## HfMo2O8 (P-3m1), -3.6% biaxial strain in the (0001) plane
rVV10 results
average volume per atom: 16.3 Å^3/atom

## monoclinic ZnAl2SiN4 (Pm, No. 6)
DFT (PBEsol) results
average volume per atom: 10.4 Å^3/atom

## stannite-type Ag2ZnSnS4, ε_biax = -1% in the (110) plane
PET-OMAD-S (machine-learned potential) results
average volume per atom: 22.0 Å^3/atom

## tetragonal In2Te5 (I4/m, No. 87), ε_biax = -1.5% in the (001) plane
DFT (PBEsol) results
average volume per atom: 32.4 Å^3/atom
experimental value: unstrained In2Te5 (C2/c): volume = 35.19 Å³/atom (diffraction)

## rhombohedral Ba2LaTaO6 (R-3, No. 148), ε_biax = -2.4% in the (10-10) plane
HSE06 hybrid DFT results
average volume per atom: 15.7 Å^3/atom

## rhombohedral NbCr2C2 (R-3m, No. 166), under uniaxial strain of +0.75% in the [1-100] direction
r2SCAN meta-GGA results
average volume per atom: 10.5 Å^3/atom

## monoclinic BaRu2S4O2 (C2, No. 5)
DFT (PBEsol) results
average volume per atom: 19.7 Å^3/atom

## ThSiSe (I4/mmm)
r²SCAN-L results
average volume per atom: 23.7 Å^3/atom

## trigonal Al6P2AsSb3 (P3m1, No. 156), ε_biax = -3% in the (11-20) plane
HSE06 hybrid DFT results
average volume per atom: 24.1 Å^3/atom

## rhombohedral TeS2 (R-3m, No. 166), under uniaxial strain of +2.4% in the [11-20] direction
PET-OMat-S+D3(BJ) (machine-learned potential) results
average volume per atom: 24.5 Å^3/atom

## orthorhombic GaAl3As3Sb (Amm2, No. 38)
r2SCAN meta-GGA results
average volume per atom: 24.5 Å^3/atom

## rhombohedral In3Al2P2As3 (R3m, No. 160), ε_biax = +0.5% in the (0001) plane
GFN1-xTB (tight binding) results
average volume per atom: 24.8 Å^3/atom

## orthorhombic BaCa2Zn2 (Cmmm, No. 65)
SOGGA results
average volume per atom: 31.7 Å^3/atom

## monoclinic Ba5RaAs3I3 (Cm, No. 8)
PET-MAD-S 1.6 (machine-learned potential) results
average volume per atom: 42.8 Å^3/atom

## tetragonal MnGaSi (I4/mmm, No. 139), ε_biax = -1% in the (001) plane
HSE06 hybrid DFT results
average volume per atom: 12.9 Å^3/atom

## cubic Ca6SnO8 (Fm-3m, No. 225), P = 1.5 GPa
r²SCAN+D3(BJ) results
average volume per atom: 14.1 Å^3/atom

## tetragonal Tl2AlH5 (P4/mmm, No. 123)
DFT-LDA results
average volume per atom: 14.1 Å^3/atom

## hexagonal LuNbN2 (P6_3/mmc, No. 194)
HSE06 hybrid DFT results
average volume per atom: 11.6 Å^3/atom

## GeSi3 (P-6m2)
DFT (PBEsol) results
average volume per atom: 20.6 Å^3/atom

## monoclinic C2Cl4S2 (P2_1/c, No. 14)
optB88-vdW results
average volume per atom: 21.6 Å^3/atom

## HfRuCuSi2 (I-4m2), +0.75% biaxial strain in the (001) plane
r2SCAN meta-GGA results
average volume per atom: 14.6 Å^3/atom

## triclinic MgCdSi2SbAs3 (P1, No. 1)
PET-OMAD-S (machine-learned potential) results
average volume per atom: 25.0 Å^3/atom

## monoclinic Ta3VC2 (Pm, No. 6)
N12 results
average volume per atom: 12.8 Å^3/atom

## BeZn2STe2 (P63mc)
r2SCAN meta-GGA results
average volume per atom: 23.5 Å^3/atom